Calculated properties

intermetallic MoPt2Ni2 (C2/m) / PBEsol / volume per atom 13 A^3/atom
Al5P4Sb (Imm2) / PBEsol / volume per atom 22 A^3/atom
GaAlSeS (P3m1) / r2SCAN+rVV10 / volume per atom 23 A^3/atom
ordered Zn0.8Cd0.2S (I-4m2) / PBEsol / C13 63.01 GPa / C33 101.6 GPa / C44 40.70 GPa / Voigt-Reuss-Hill Poisson ratio ν_VRH 0.324 / longitudinal acoustic velocity (polycrystalline average) 5.114 km s⁻¹ / polycrystalline shear wave velocity 2.609 km s⁻¹
intermetallic LaAg3AuIn (R3m) / HSE06 (remark: doubtful: the cell and its end members may not have kept one structure) / mixing energy relative to LaAg4In and LaAu4In in the F-43m structure -20.73 meV/atom
Be2Zn4S2TeSe3 (C2) / vdW-DF3-opt1 (remark: doubtful: it includes the strain energy of another functional's geometry) / formation energy -0.7 eV/atom
Cd2SiTe4 (I-42m) / GAM (remark: without LO-TO splitting) / top zone-centre optical mode 344 cm^-1
TlHCl (I4/mmm) / PET-MAD-S 1.6 (machine-learned potential) / isotropic shear modulus μ (Hill approximation) 4.08 GPa / Hill Young's modulus E_H 9.04 GPa / C11 19.46 GPa / C12 9.64 GPa / C13 -3.83 GPa / C33 5.37 GPa
intermetallic CrIr3 (Pm-3m) / PBEsol+SOC / DOS within ~0.4 eV of E_F 0.801 states/eV per atom / max. atomic spin moment m_s 1.666 μ_B / highest atom-resolved orbital moment m_L in absolute value 0.051 μ_B
CuAl3 (Pm-3n) / PET-OMAD-S (machine-learned potential) / isotropic shear modulus μ (Hill approximation) 18.39 GPa / Hill Young's modulus E_H 51.48 GPa / C11 147.8 GPa / C12 54.60 GPa / C44 8.71 GPa / Voigt-Reuss-Hill Poisson ratio ν_VRH 0.400
I2Br (C2), uniaxial strain ∥ [010]: +1% / vdW-DF-C09 (remark: without LO-TO splitting) / top zone-centre optical mode 171 cm^-1
LaPt (P63/mmc) / HSE06 / formation energy -1.3 eV/atom [measured: LaPt (Cmcm): formation enthalpy -199 kJ/mol (298 K, high temperature calorimetry)]
InGa3P4 (Amm2), on the lattice of InGa3As4 / r²SCAN / mean nearest-neighbour distance 2.471 Å / average nearest-neighbor distance at the 4-coordinate P site 2.504 Å
cubic Hf3N4 (I-43d) / r2SCAN+D3(BJ) / volume per atom 11 A^3/atom [measured: volume 10.75 Å³/atom (diffraction)]
Cd3STe2 (P-3m1), at the lattice parameters of Ca3STe2 / HSE06 / calculated VBM–CBM gap 0.0 eV
hafnium indium tin nitride Hf4InSnN2 (P-6m2) / HSEsol / calculated VBM–CBM gap 0.0 eV
Pb3MgSe2Te2 (R3m) / rev-vdW-DF2 / average electron effective mass 0.19 m_0
MgGa2GeN4 (I-42m), uniaxial strain ∥ [001]: -1% / r²SCAN / strain energy 0.471 meV/atom / stress along the uniaxial loading direction (positive for tension) -1.287 GPa
lead tin selenide PbSn5Se6 (C2/m) / r²SCAN / ρ 6.397 g cm⁻³ / mean nearest-neighbour distance 2.990 Å / unit-cell parameter a 7.403 Å / lattice parameter b 12.81 Å / c lattice constant 7.399 Å / angle between the a and c axes of the conventional cell 109.5 degrees
francium cesium platinum hydride Fr3CsPt2H4 (Amm2), biaxially strained by +3% in the (100) plane / HISS / volume per atom 29 A^3/atom
rubidium yttrium sulfide RbYS2 (R3m) / DD-RSH-CAM / calculated VBM–CBM gap 4.1 eV [measured: RbYS2 (R-3m): band gap 4.04 eV (doped, band edge in photoluminescence excitation)]
zincblende HgTe, under biaxial strain of +2.4% in the (001) plane, other dimensions fixed / r²SCAN / lowest zone-center optical phonon frequency (negative if imaginary) 87.87 cm^-1
lithium magnesium rhodium hydride LiMgRhH6 (F-43m) / MACE-MPA-0 (machine-learned potential) (remark: without LO-TO splitting) / top zone-centre optical mode 1924 cm^-1
zirconium nickel germanide ZrNiGe2 (P4/nmm) / MACE-MPA-0 (machine-learned potential) (remark: without LO-TO splitting) / top zone-centre optical mode 259 cm^-1
rhombohedral Ni3C, biaxially strained by +1% in the (10-10) plane / r²SCAN / volume per atom 10 A^3/atom
Cd3Zn2S4Se (R3m), uniaxial strain ∥ [11-20]: -1.5% / Stillinger-Weber (force field) / strain energy 1.708 meV/atom / stress along the uniaxial loading direction (positive for tension) -1.558 GPa
intermetallic Mg3CuAg2 (P4/mmm) / PET-MAD-S 1.6 (machine-learned potential) / isotropic shear modulus μ (Hill approximation) 30.87 GPa / Hill Young's modulus E_H 80.78 GPa / C11 88.11 GPa / C12 61.04 GPa / C13 62.63 GPa / C33 83.83 GPa
ordered Ge0.75Si0.25 (P-4m2), uniaxial strain ∥ [001]: +1.5% / r²SCAN / unit-cell parameter a 3.952 Å / c lattice constant 5.687 Å / ρ 4.600 g cm⁻³ / mean nearest-neighbour distance 2.425 Å / minimum first-shell distance around Si 2.415 Å / first-shell Si bond distance (max.) 2.415 Å
Sr4Cd4SiGe3 (I4mm), at the lattice parameters of Ca4Cd4SiGe3 / PBEsol (remark: without LO-TO splitting) / top zone-centre optical mode 252 cm^-1
ordered AlAs0.5Sb0.5 (P4/nmm) / rMS-RPBEl / volume per atom 21 A^3/atom
yttrium magnesium platinum antimonide YMgPt2Sb2 (P-4m2) / PBEsol / longitudinal acoustic velocity (polycrystalline average) 4.217 km s⁻¹ / polycrystalline shear wave velocity 2.221 km s⁻¹ / θ_D^el 263.6 K
scandium gallium oxide ScGa3O6 (P-6m2) / LDA / calculated E_g^dir 2.095 eV